ScVO4 [P-1]; r²SCAN+U; compression modulus 87 GPa; vs lab value: ScVO4 (zircon, I41/amd): bulk modulus = 178 GPa (300 K, high-pressure powder XRD)
trigonal Ca₂Ga₂Se₂S₃ [#164]; r²SCAN+rVV10; magnetization M 0.00 μB/atom
CuGaGeTe4 [I-4]; r²SCAN+rVV10; ρ_calc 5.85 g/cm^3; formation energy with respect to competing phases -5 meV atom⁻¹; E_coh 3.22 eV per atom
monoclinic Ba₈Au₅ [#12]; r2SCAN (remark: the magnetic order is undecided); magnetization M 0.02 μB/atom
Ruddlesden-Popper Ba₂ZrO₄ [#139]; r2SCAN; calculated min. direct gap 3.76 eV
rhombohedral Ca₃In₂Cl₈ [#166]; HSE06; calculated min. direct gap 4.77 eV
Fe8Ni [I4/mmm], (301) surface; r2SCAN; surface formation energy 2.49 J m⁻²
orthorhombic Sc₆Rh₂In [#71], (100) slab; r2SCAN; E_vac − E_F 2.87 eV
Gd2Co2GaC [Immm]; r2SCAN (remark: the magnetic order is undecided); magnetization M 0.00 μB/atom
tetragonal MnIrO₄ [#109]; r2SCAN; average volume per atom 9.9 Å³/atom
orthorhombic Ac₂AsTe [#59]; r²SCAN+rVV10; E_f -1.83 eV per atom
tetragonal In₃AlP₄ [#121]; HSE06; calculated band gap E_g 2.00 eV; vs lab value: In3AlP4 (alloy, P63mc): band gap = 2.05 eV (nanostructure, 300 K, cathodoluminescence)
rhombohedral Sr₃Al₂O₆ (tristrontium aluminate) [#155]; r2SCAN; ρ_calc 4.07 g/cm^3; formation energy with respect to competing phases 17 meV atom⁻¹; E_coh 5.88 eV per atom
orthorhombic Sr₃Ag₂Au₃ [#63]; r²SCAN+rVV10; compression modulus 54 GPa
tetragonal Co₆Zn₂CN [#123], (112) slab; r2SCAN; surface formation energy 1.98 J m⁻²
triclinic VS₂I₂ [#2], (001) slab; r²SCAN+D4; ionization potential (IP) 5.87 eV
orthorhombic Li₅Sr₂Pd₅ [#47], interstitial S; r2SCAN (remark: with one Pd atom pushed out of its site); excess volume of the cell with one added S atom over the pristine cell 10.6 Å³
orthorhombic TaGa [#62]; r2SCAN; E_f -0.25 eV per atom
Ba3Fe10SnO20 [C2/m]; r2SCAN; E_f -2.00 eV per atom
tetragonal Ni₈Si [#139]; PBEsol; average volume per atom 10.3 Å³/atom
Hf2Zr2O [Cmce]; r2SCAN; magnetization M 0.00 μB/atom
Cs2Li2P2Se6 [C2/m]; HSE06; calculated band gap E_g 2.47 eV
Ta5Mo4Co [P4/mmm]; r2SCAN; ρ_calc 13.78 g/cm^3; formation energy with respect to competing phases 19 meV atom⁻¹; E_coh 6.88 eV per atom; DOS(E_F) 0.66 per eV per atom
rhombohedral CdGa₄Sb₄S [#160], (112̄3) slab; r²SCAN+rVV10; surface formation energy 0.76 J m⁻²
orthorhombic Dy₃Rh₂Ga₉ [#71], (001) slab; r2SCAN (remark: on (001), O next to Dy, H to Dy and Ga); dissociation barrier of adsorbed H₂O (r2SCAN) 0.40 eV; E_ads(dissociated H₂O, adjacent fragments, r2SCAN) -1.68 eV; transition-state (TS) energy for H₂O splitting at the r2SCAN level -0.562 eV
trigonal In₂Al₄O₉ [#165], interstitial C; r2SCAN (remark: with the framework broken); binding energy of a single interstitial C atom -6.78 eV
tetragonal Ga₂AlP₃ [#119], (100) slab; r2SCAN; ionization potential (IP) 5.70 eV
orthorhombic RuIr₂ [#71]; r2SCAN; magnetization M 0.00 μB/atom
Zr5Pb3Sn [P63/mcm]; r2SCAN; magnetization M 0.00 μB/atom
monoclinic Mg₃WO₆ [#14]; DD-RSH-CAM with spin-orbit coupling; calculated band gap E_g 5.91 eV
hexagonal MoRu₇ [#187]; r2SCAN; E_f -0.04 eV per atom
orthorhombic MgNiIr [#74]; r²SCAN+rVV10; magnetization M 0.00 μB/atom